DFT results

| Compound | Symmetry | Case | Theory | Remark | Result | experimental value |
|---|---|---|---|---|---|---|
| AuPtIrZr | No. 47 | - | DFT (PBEsol) | - | Debye temperature derived from elastic moduli 331.6 K | - |
| TiMo₂Te₆ | No. 148 | - | BEEF-vdW | - | density of states N(E) averaged over approximately EF ± 0.4 eV 0.577 states/eV per atom | - |
| TaNb2 | Cmmm | - | DFT (PBEsol) | without LO-TO splitting | highest phonon wavenumber at q = 0 (without LO–TO splitting) 209 1/cm | - |
| NaLa2TaO6 | P21/c | -1.6% biaxial strain in the (010) plane | DFT (r2SCAN) | without LO-TO splitting | highest phonon wavenumber at q = 0 (without LO–TO splitting) 744 1/cm | - |
| AuAg₂Pt₃Ca₃Sr₃ | No. 5 | (100) in-plane biaxial strain of +2.4%, no out-of-plane cell relaxation | DFT (r2SCAN) | - | density of states N(E) averaged over approximately EF ± 0.4 eV 0.388 states/eV per atom; E_strained − E_unstrained 10.73 meV/atom; avg. in-plane stress (+ = tension) 2.545 GPa | - |
| Ti2NbV2Fe | C2/m | -4.5% biaxial strain in the (100) plane, other dimensions held | PET-OMat-S (machine-learned potential) | - | E_strained − E_unstrained 75.94 meV/atom; avg. in-plane stress (+ = tension) -19.62 GPa | - |
| C15 Co₂Ti | - | +3% equibiaxial strain in (110) | PET-MAD-S 1.6 (machine-learned potential) | - | cell volume per atom 12.3 Å^3/atom | unstrained Co2Ti (Fd-3m): volume = 12.55 Å³/atom (diffraction) |
| Bi₂Ca₂SrBaO | No. 107 | - | DFT (r2SCAN) | - | effective mass of electrons 0.19 m0 | - |
| half-Heusler GaPtTa | - | - | DFT (PBEsol) | - | incompressibility 194 GPa | - |
| In3AlN3As | Pm | - | SOGGA11 | - | ΔEf 0.05 eV/atom | - |
| NbPtAl2 | P4/mmm | +0.75% uniaxial strain along [001] | HISS | - | density of states N(E) averaged over approximately EF ± 0.2 eV 0.344 states/eV per atom; average vF 5.535 10⁵ m/s | - |
| Zn₃Cd₃S₄Se₂ | No. 156 | - | DFT (r2SCAN) | without LO-TO splitting | highest phonon wavenumber at q = 0 (without LO–TO splitting) 332 1/cm | - |
| Zn₅MgO₆ | No. 164 | ε_[0001] = +1%, uniaxial | DFT (r2SCAN) | without LO-TO splitting | highest phonon wavenumber at q = 0 (without LO–TO splitting) 616 1/cm | - |
| RhIrW₂ | No. 25 | - | PET-OMat-S (machine-learned potential) | - | ΔEf -0.25 eV/atom | - |
| quaternary Heusler AlNiCoMn | - | - | HISS | - | cell volume per atom 12.3 Å^3/atom | - |
| MoTeS₄ | No. 10 | +1% equibiaxial strain in (100) | r²SCAN+rVV10 | - | net spin moment 0.33 μB/atom | - |